Compound & Space group & System & Functional & Remark & Calculated band gap [eV] & observed \\
\hline
monoclinic InGaSTe & Pm & - & HSE06@PBE & - & 1.61 & - \\
monoclinic NiAl & C2/m & (010) biaxial strain, ε = +2% & LDA (VWN) & - & 0.00 & unstrained NiAl (CsCl structure, Pm-3m): band gap 0 eV (metallic, no gap) \\
cubic RbBr & Pm-3m & strained +4.5% in shear between [001] and [110] & GW (G₀W₀@PBE) & - & 6.89 & unstrained RbBr (rocksalt, Fm-3m): band gap 7.4 eV \\
HfSe2 & Pa-3 & - & hybrid DFT (HSE06) & doubtful: the step to a band edge, which was taken from another method's bands, may not hold here & 0.63 & HfSe2 (P-3m1): band gap 1.1 eV \\
orthorhombic Si₂N₂O & Cmc2₁ & -2% uniaxial strain parallel to [100] & GW (G₀W₀@PBE) & - & 7.10 & - \\
rhombohedral Mn₂Se₃ & R-3 & - & hybrid DFT (HSE06) & - & 0.00 & - \\
trigonal Cd₃S₂Se & P-3m1 & - & AM05 & - & 0.00 & - \\
ilmenite-type MgGeO₃ & - & - & DFT (PBE) & - & 3.27 & MgGeO3 (Pbca): optical gap 5.68 eV (polycrystal, 295 K, diffuse reflectance) \\